Computed values

We ran r²SCAN on EuRhIn [Pnma] and found that its μ0M is 1.20 T and its spin polarization P at the Fermi energy is 43 %. In experiments on it, the net moment is 2.23 μB/atom (give or take 0.1, in a field of 5.5 T, at 4 K, from the magnetisation).